We ran r2SCAN+U on O3-NaCoO<sub>2</sub> (R-3m) and found that its lattice thermal conductivity along a at 300 K by the Boltzmann equation in r2SCAN+U is 53.02 W/(m K), its lattice thermal conductivity along b at 300 K by the Boltzmann equation in r2SCAN+U is 53.02 W/(m K), its lattice thermal conductivity along c at 300 K by the Boltzmann equation in r2SCAN+U is 16.11 W/(m K), its lattice thermal conductivity in its best direction at 300 K by the Boltzmann equation in r2SCAN+U is 53.02 W/(m K), its free path beyond which half of the heat is carried at 300 K by the Boltzmann equation in r2SCAN+U is 50.6 nm and its mean lattice thermal conductivity with one isotope of each element at 300 K by the Boltzmann equation in r2SCAN+U is 40.74 W/(m K). When NaCoO2 (R-3m) is measured, the thermal conductivity is 37 W/(m K) (in the basal plane, 300 K).
We ran r2SCAN+U on CaCu2O3 (Pmmn) (remark: without scattering by spins) and found that its lattice thermal conductivity along a at 300 K by the Boltzmann equation in r2SCAN+U is 10.78 W/(m K), its lattice thermal conductivity along b at 300 K by the Boltzmann equation in r2SCAN+U is 9.43 W/(m K), its lattice thermal conductivity along c at 300 K by the Boltzmann equation in r2SCAN+U is 3.88 W/(m K), its lattice thermal conductivity in its best direction at 300 K by the Boltzmann equation in r2SCAN+U is 10.78 W/(m K) and its mean lattice thermal conductivity with one isotope of each element at 300 K by the Boltzmann equation in r2SCAN+U is 8.10 W/(m K).
We ran r2SCAN+U on spinel MnFe<sub>2</sub>O<sub>4</sub> (Fd-3m) (remark: without scattering by spins) and found that its lattice thermal conductivity along a at 300 K by the Boltzmann equation in r2SCAN+U is 17.53 W/(m K), its lattice thermal conductivity along b at 300 K by the Boltzmann equation in r2SCAN+U is 17.53 W/(m K), its lattice thermal conductivity along c at 300 K by the Boltzmann equation in r2SCAN+U is 17.53 W/(m K), its lattice thermal conductivity in its best direction at 300 K by the Boltzmann equation in r2SCAN+U is 17.53 W/(m K) and its mean lattice thermal conductivity with one isotope of each element at 300 K by the Boltzmann equation in r2SCAN+U is 17.57 W/(m K).
We ran r2SCAN+U on Sr2MnHfO6 (I4/m) (remark: without scattering by spins) and found that its lattice thermal conductivity along a at 300 K by the Boltzmann equation in r2SCAN+U is 3.98 W/(m K), its lattice thermal conductivity along b at 300 K by the Boltzmann equation in r2SCAN+U is 3.98 W/(m K), its lattice thermal conductivity along c at 300 K by the Boltzmann equation in r2SCAN+U is 4.39 W/(m K), its lattice thermal conductivity in its best direction at 300 K by the Boltzmann equation in r2SCAN+U is 4.39 W/(m K) and its mean lattice thermal conductivity with one isotope of each element at 300 K by the Boltzmann equation in r2SCAN+U is 4.12 W/(m K).
We ran r2SCAN+U on orthorhombic SrCu(PO<sub>4</sub>)F (P2<sub>1</sub>2<sub>1</sub>2<sub>1</sub>) (remark: without scattering by spins) and found that its lattice thermal conductivity along a at 300 K by the Boltzmann equation in r2SCAN+U is 0.97 W/(m K), its lattice thermal conductivity along b at 300 K by the Boltzmann equation in r2SCAN+U is 1.39 W/(m K), its lattice thermal conductivity along c at 300 K by the Boltzmann equation in r2SCAN+U is 1.18 W/(m K), its lattice thermal conductivity in its best direction at 300 K by the Boltzmann equation in r2SCAN+U is 1.39 W/(m K) and its mean lattice thermal conductivity with one isotope of each element at 300 K by the Boltzmann equation in r2SCAN+U is 1.18 W/(m K).
When orthorhombic Cu<sub>2</sub>NiO<sub>3</sub> (Pmmn) is calculated with r2SCAN+U (remark: without scattering by spins), the lattice thermal conductivity along a at 300 K by the Boltzmann equation in r2SCAN+U is 25.43 W/(m K), the lattice thermal conductivity along b at 300 K by the Boltzmann equation in r2SCAN+U is 20.07 W/(m K), the lattice thermal conductivity along c at 300 K by the Boltzmann equation in r2SCAN+U is 15.59 W/(m K), the lattice thermal conductivity in its best direction at 300 K by the Boltzmann equation in r2SCAN+U is 25.43 W/(m K) and the mean lattice thermal conductivity with one isotope of each element at 300 K by the Boltzmann equation in r2SCAN+U is 20.74 W/(m K).
When monoclinic Fe<sub>2</sub>O(PO<sub>4</sub>) (C2/c) is calculated with r2SCAN+U (remark: without scattering by spins), the lattice thermal conductivity along a at 300 K by the Boltzmann equation in r2SCAN+U is 4.88 W/(m K), the lattice thermal conductivity along b at 300 K by the Boltzmann equation in r2SCAN+U is 4.57 W/(m K), the lattice thermal conductivity along c at 300 K by the Boltzmann equation in r2SCAN+U is 3.92 W/(m K), the lattice thermal conductivity in its best direction at 300 K by the Boltzmann equation in r2SCAN+U is 4.90 W/(m K) and the mean lattice thermal conductivity with one isotope of each element at 300 K by the Boltzmann equation in r2SCAN+U is 4.29 W/(m K).
We ran r2SCAN+U on trigonal MgNi<sub>2</sub>F<sub>6</sub> (P-31m) (remark: without scattering by spins) and found that its lattice thermal conductivity along a at 300 K by the Boltzmann equation in r2SCAN+U is 11.91 W/(m K), its lattice thermal conductivity along b at 300 K by the Boltzmann equation in r2SCAN+U is 11.91 W/(m K), its lattice thermal conductivity along c at 300 K by the Boltzmann equation in r2SCAN+U is 9.61 W/(m K), its lattice thermal conductivity in its best direction at 300 K by the Boltzmann equation in r2SCAN+U is 11.91 W/(m K) and its mean lattice thermal conductivity with one isotope of each element at 300 K by the Boltzmann equation in r2SCAN+U is 11.31 W/(m K).
When CaO is calculated with r2SCAN+U, the lattice thermal conductivity along a at 300 K by the Boltzmann equation in r2SCAN+U is 28.22 W/(m K), the lattice thermal conductivity along b at 300 K by the Boltzmann equation in r2SCAN+U is 28.22 W/(m K), the lattice thermal conductivity along c at 300 K by the Boltzmann equation in r2SCAN+U is 28.22 W/(m K), the lattice thermal conductivity in its best direction at 300 K by the Boltzmann equation in r2SCAN+U is 28.22 W/(m K), the free path beyond which half of the heat is carried at 300 K by the Boltzmann equation in r2SCAN+U is 33.4 nm and the mean lattice thermal conductivity with one isotope of each element at 300 K by the Boltzmann equation in r2SCAN+U is 29.43 W/(m K). Experiment gives it a thermal conductivity of 30 W/(m K) (300 K) and a thermal conductivity of 14 W/(m K) (ceramic, pore-free).
When LiNbO3-type ZnTiO<sub>3</sub> (R3c) is calculated with r2SCAN+U, the lattice thermal conductivity along a at 300 K by the Boltzmann equation in r2SCAN+U is 5.37 W/(m K), the lattice thermal conductivity along b at 300 K by the Boltzmann equation in r2SCAN+U is 5.37 W/(m K), the lattice thermal conductivity along c at 300 K by the Boltzmann equation in r2SCAN+U is 5.95 W/(m K), the lattice thermal conductivity in its best direction at 300 K by the Boltzmann equation in r2SCAN+U is 5.95 W/(m K), the free path beyond which half of the heat is carried at 300 K by the Boltzmann equation in r2SCAN+U is 35.4 nm and the mean lattice thermal conductivity with one isotope of each element at 300 K by the Boltzmann equation in r2SCAN+U is 5.61 W/(m K).
When cubic Ba<sub>2</sub>FeUO<sub>6</sub> (Fm-3m) is calculated with r2SCAN+U (remark: without scattering by spins), the lattice thermal conductivity along a at 300 K by the Boltzmann equation in r2SCAN+U is 5.16 W/(m K), the lattice thermal conductivity along b at 300 K by the Boltzmann equation in r2SCAN+U is 5.16 W/(m K), the lattice thermal conductivity along c at 300 K by the Boltzmann equation in r2SCAN+U is 5.16 W/(m K), the lattice thermal conductivity in its best direction at 300 K by the Boltzmann equation in r2SCAN+U is 5.16 W/(m K) and the mean lattice thermal conductivity with one isotope of each element at 300 K by the Boltzmann equation in r2SCAN+U is 5.17 W/(m K).
We ran r2SCAN+U on monoclinic Na<sub>4</sub>CuO<sub>3</sub> (Cc) (remark: without scattering by spins) and found that its lattice thermal conductivity along a at 300 K by the Boltzmann equation in r2SCAN+U is 1.03 W/(m K), its lattice thermal conductivity along b at 300 K by the Boltzmann equation in r2SCAN+U is 1.14 W/(m K), its lattice thermal conductivity along c at 300 K by the Boltzmann equation in r2SCAN+U is 1.23 W/(m K), its lattice thermal conductivity in its best direction at 300 K by the Boltzmann equation in r2SCAN+U is 1.26 W/(m K) and its mean lattice thermal conductivity with one isotope of each element at 300 K by the Boltzmann equation in r2SCAN+U is 1.14 W/(m K).
When Sr5Cu2O8 (I4/mmm) is calculated with r2SCAN+U, the lattice thermal conductivity along a at 300 K by the Boltzmann equation in r2SCAN+U is 4.52 W/(m K), the lattice thermal conductivity along b at 300 K by the Boltzmann equation in r2SCAN+U is 4.52 W/(m K), the lattice thermal conductivity along c at 300 K by the Boltzmann equation in r2SCAN+U is 5.40 W/(m K), the lattice thermal conductivity in its best direction at 300 K by the Boltzmann equation in r2SCAN+U is 5.40 W/(m K), the free path beyond which half of the heat is carried at 300 K by the Boltzmann equation in r2SCAN+U is 21.3 nm and the mean lattice thermal conductivity with one isotope of each element at 300 K by the Boltzmann equation in r2SCAN+U is 4.83 W/(m K).
We ran r2SCAN+U on monoclinic CaLaCoNbO<sub>6</sub> (Pc) (remark: without scattering by spins) and found that its lattice thermal conductivity along a at 300 K by the Boltzmann equation in r2SCAN+U is 3.09 W/(m K), its lattice thermal conductivity along b at 300 K by the Boltzmann equation in r2SCAN+U is 2.60 W/(m K), its lattice thermal conductivity along c at 300 K by the Boltzmann equation in r2SCAN+U is 3.05 W/(m K), its lattice thermal conductivity in its best direction at 300 K by the Boltzmann equation in r2SCAN+U is 3.14 W/(m K) and its mean lattice thermal conductivity with one isotope of each element at 300 K by the Boltzmann equation in r2SCAN+U is 2.93 W/(m K).
When MnSb2O4 (P42/mbc) is calculated with r2SCAN+U (remark: without scattering by spins), the lattice thermal conductivity along a at 300 K by the Boltzmann equation in r2SCAN+U is 2.43 W/(m K), the lattice thermal conductivity along b at 300 K by the Boltzmann equation in r2SCAN+U is 2.43 W/(m K), the lattice thermal conductivity along c at 300 K by the Boltzmann equation in r2SCAN+U is 3.23 W/(m K), the lattice thermal conductivity in its best direction at 300 K by the Boltzmann equation in r2SCAN+U is 3.23 W/(m K) and the mean lattice thermal conductivity with one isotope of each element at 300 K by the Boltzmann equation in r2SCAN+U is 2.71 W/(m K).
We ran r2SCAN+U on monoclinic Na<sub>2</sub>CuF<sub>4</sub> (P2<sub>1</sub>/c) (remark: without scattering by spins) and found that its lattice thermal conductivity along a at 300 K by the Boltzmann equation in r2SCAN+U is 2.65 W/(m K), its lattice thermal conductivity along b at 300 K by the Boltzmann equation in r2SCAN+U is 2.12 W/(m K), its lattice thermal conductivity along c at 300 K by the Boltzmann equation in r2SCAN+U is 2.15 W/(m K), its lattice thermal conductivity in its best direction at 300 K by the Boltzmann equation in r2SCAN+U is 3.08 W/(m K) and its mean lattice thermal conductivity with one isotope of each element at 300 K by the Boltzmann equation in r2SCAN+U is 2.32 W/(m K).
We ran r2SCAN+U on orthorhombic SrV<sub>2</sub>O<sub>5</sub> (Pmmn) (remark: without scattering by spins) and found that its lattice thermal conductivity along a at 300 K by the Boltzmann equation in r2SCAN+U is 10.06 W/(m K), its lattice thermal conductivity along b at 300 K by the Boltzmann equation in r2SCAN+U is 7.10 W/(m K), its lattice thermal conductivity along c at 300 K by the Boltzmann equation in r2SCAN+U is 4.58 W/(m K), its lattice thermal conductivity in its best direction at 300 K by the Boltzmann equation in r2SCAN+U is 10.06 W/(m K) and its mean lattice thermal conductivity with one isotope of each element at 300 K by the Boltzmann equation in r2SCAN+U is 7.27 W/(m K).
We ran r2SCAN+U on cubic V<sub>2</sub>SiO<sub>4</sub> (Fd-3m) (remark: without scattering by spins) and found that its lattice thermal conductivity along a at 300 K by the Boltzmann equation in r2SCAN+U is 39.59 W/(m K), its lattice thermal conductivity along b at 300 K by the Boltzmann equation in r2SCAN+U is 39.59 W/(m K), its lattice thermal conductivity along c at 300 K by the Boltzmann equation in r2SCAN+U is 39.59 W/(m K), its lattice thermal conductivity in its best direction at 300 K by the Boltzmann equation in r2SCAN+U is 39.59 W/(m K) and its mean lattice thermal conductivity with one isotope of each element at 300 K by the Boltzmann equation in r2SCAN+U is 39.70 W/(m K).
When triclinic Na<sub>2</sub>Cu<sub>5</sub>Si<sub>4</sub>O<sub>14</sub> (P-1) is calculated with r2SCAN+U (remark: without scattering by spins), the lattice thermal conductivity along a at 300 K by the Boltzmann equation in r2SCAN+U is 4.64 W/(m K), the lattice thermal conductivity along b at 300 K by the Boltzmann equation in r2SCAN+U is 3.46 W/(m K), the lattice thermal conductivity along c at 300 K by the Boltzmann equation in r2SCAN+U is 4.83 W/(m K), the lattice thermal conductivity in its best direction at 300 K by the Boltzmann equation in r2SCAN+U is 7.30 W/(m K) and the mean lattice thermal conductivity with one isotope of each element at 300 K by the Boltzmann equation in r2SCAN+U is 5.32 W/(m K).
When Cu2FeO4 (Imma) is calculated with r2SCAN+U (remark: without scattering by spins), the lattice thermal conductivity along a at 300 K by the Boltzmann equation in r2SCAN+U is 6.20 W/(m K), the lattice thermal conductivity along b at 300 K by the Boltzmann equation in r2SCAN+U is 5.41 W/(m K), the lattice thermal conductivity along c at 300 K by the Boltzmann equation in r2SCAN+U is 5.27 W/(m K), the lattice thermal conductivity in its best direction at 300 K by the Boltzmann equation in r2SCAN+U is 6.21 W/(m K) and the mean lattice thermal conductivity with one isotope of each element at 300 K by the Boltzmann equation in r2SCAN+U is 5.65 W/(m K).
We ran r2SCAN+U on ferropseudobrookite (FeTi<sub>2</sub>O<sub>5</sub>) (remark: without scattering by spins) and found that its lattice thermal conductivity along a at 300 K by the Boltzmann equation in r2SCAN+U is 8.34 W/(m K), its lattice thermal conductivity along b at 300 K by the Boltzmann equation in r2SCAN+U is 7.55 W/(m K), its lattice thermal conductivity along c at 300 K by the Boltzmann equation in r2SCAN+U is 7.42 W/(m K), its lattice thermal conductivity in its best direction at 300 K by the Boltzmann equation in r2SCAN+U is 8.34 W/(m K) and its mean lattice thermal conductivity with one isotope of each element at 300 K by the Boltzmann equation in r2SCAN+U is 7.79 W/(m K).
When orthorhombic LaMnGaO<sub>5</sub> (Pbam) is calculated with r2SCAN+U (remark: without scattering by spins), the lattice thermal conductivity along a at 300 K by the Boltzmann equation in r2SCAN+U is 11.95 W/(m K), the lattice thermal conductivity along b at 300 K by the Boltzmann equation in r2SCAN+U is 13.18 W/(m K), the lattice thermal conductivity along c at 300 K by the Boltzmann equation in r2SCAN+U is 13.49 W/(m K), the lattice thermal conductivity in its best direction at 300 K by the Boltzmann equation in r2SCAN+U is 13.49 W/(m K) and the mean lattice thermal conductivity with one isotope of each element at 300 K by the Boltzmann equation in r2SCAN+U is 12.96 W/(m K).
We ran r2SCAN+U on Mg30ZnMnO32 (P4/mmm) (remark: without scattering by spins) and found that its lattice thermal conductivity along a at 300 K by the Boltzmann equation in r2SCAN+U is 28.02 W/(m K), its lattice thermal conductivity along b at 300 K by the Boltzmann equation in r2SCAN+U is 28.02 W/(m K), its lattice thermal conductivity along c at 300 K by the Boltzmann equation in r2SCAN+U is 26.72 W/(m K), its lattice thermal conductivity in its best direction at 300 K by the Boltzmann equation in r2SCAN+U is 28.02 W/(m K) and its mean lattice thermal conductivity with one isotope of each element at 300 K by the Boltzmann equation in r2SCAN+U is 28.77 W/(m K).
When monoclinic NiV<sub>2</sub>O<sub>6</sub> (C2/m) is calculated with r2SCAN+U (remark: without scattering by spins), the lattice thermal conductivity along a at 300 K by the Boltzmann equation in r2SCAN+U is 4.94 W/(m K), the lattice thermal conductivity along b at 300 K by the Boltzmann equation in r2SCAN+U is 6.65 W/(m K), the lattice thermal conductivity along c at 300 K by the Boltzmann equation in r2SCAN+U is 4.27 W/(m K), the lattice thermal conductivity in its best direction at 300 K by the Boltzmann equation in r2SCAN+U is 6.65 W/(m K) and the mean lattice thermal conductivity with one isotope of each element at 300 K by the Boltzmann equation in r2SCAN+U is 5.03 W/(m K).